At the GGA-PBE level, HfZrN2 in C2/m (C2/m order with 58% unlike pairs) shows a mean atomic volume of 11.9 Å³ per atom. At the PBE+D3 level, cubic BaF2 in Fm-3m, cubic shows a mean atomic volume of 19.9 Å³ per atom. Experimentally, it has a volume of 19.86 Å³/atom (diffraction). At the rigid-ion Morse (force field) level, MgZnO2 in Pm, monoclinic (ε_biax = -1% in the (001) plane) shows a mean atomic volume of 9.2 Å³ per atom. According to PET-MAD-S 1.6 (machine-learned potential), CsCl-type CsBr has a mean atomic volume of 40.4 Å³ per atom. At the GGA-PBE level, GeSnO3 in Pm-3m, cubic shows a mean atomic volume of 13.4 Å³ per atom. At the PET-OMat-S (machine-learned potential) level, BaPbO3 in Imma (+1.6% biaxial strain in the (001) plane) shows a mean atomic volume of 16.8 Å³ per atom. In experiments on unstrained BaPbO3 (Imma), the volume is 15.44 Å³/atom (diffraction). At the optB88-vdW level, In2Sb2S3Se3 in R3m (at 1 GPa) shows a mean atomic volume of 25.1 Å³ per atom. At the optB88-vdW level, In2SeS in R3m (+1.5% biaxial strain in the (0001) plane) shows a mean atomic volume of 29.9 Å³ per atom.